## Mn5Fe (#65)
r²SCAN results
volume: 13.4 Å³/atom

## VFe3Al2 (#164)
r²SCAN results
volume: 12.1 Å³/atom

## Ag2CdSiSe4 (#121)
HSE06+D3 results
volume: 24.7 Å³/atom

## Ca4Ag3In (#166)
r²SCAN results
volume: 25.8 Å³/atom

## Ho3FeB7 (#63)
r²SCAN results
volume: 11.1 Å³/atom

## Cu8Ti15NbO40 (#1)
HSE results
volume: 10.7 Å³/atom

## CuAlGeS4 (#82)
r2SCAN+rVV10 results
volume: 20.0 Å³/atom

## Sm4PdO7 (#2)
r²SCAN results
volume: 14.4 Å³/atom

## K4Ge2Si3O12 (#167)
r²SCAN results
volume: 12.1 Å³/atom

## NiZn4 (#87)
r²SCAN results
volume: 12.8 Å³/atom

## SrP3 (C2/m)
r2SCAN+rVV10 results
volume: 22.1 Å³/atom

## ScAlB4 (P6/mmm)
r2SCAN+rVV10 results
volume: 9.2 Å³/atom

## Ta2VO6 (P42/mnm)
r2SCAN+U results
volume: 11.6 Å³/atom
experiment: volume = 11.05 Å³/atom (diffraction)

## NaH8BC4O4 (#15)
r2SCAN+rVV10 results
volume: 8.6 Å³/atom
experiment: volume = 9.01 Å³/atom (113 K, diffraction)

## K16Na16(TeSO2)(TeO3)15 (#1)
r²SCAN results
volume: 19.0 Å³/atom

## zircon-type HoVO4
r2SCAN+rVV10 results
volume: 13.0 Å³/atom
experiment: volume = 12.98 Å³/atom (diffraction)

## LaBi3Te6 (#160)
r2SCAN+rVV10 results
volume: 36.0 Å³/atom

## LiVP4O12·6H2O (C2/c)
r2SCAN+rVV10 results
volume: 9.4 Å³/atom

## Gd2W3O12 (#60)
r²SCAN results
volume: 21.8 Å³/atom

## La3Ni2Si3 (#63)
r²SCAN results
volume: 21.1 Å³/atom

## K4SCl2 (#141)
r2SCAN+rVV10 results
volume: 31.9 Å³/atom

## HfZr3 (#194)
r²SCAN results
volume: 23.2 Å³/atom

## Mg3MoN4 (#31)
r2SCAN+rVV10 results
volume: 12.7 Å³/atom

## GdRhIn (#189)
r²SCAN results
volume: 21.4 Å³/atom
experiment: volume = 21.29 Å³/atom (diffraction)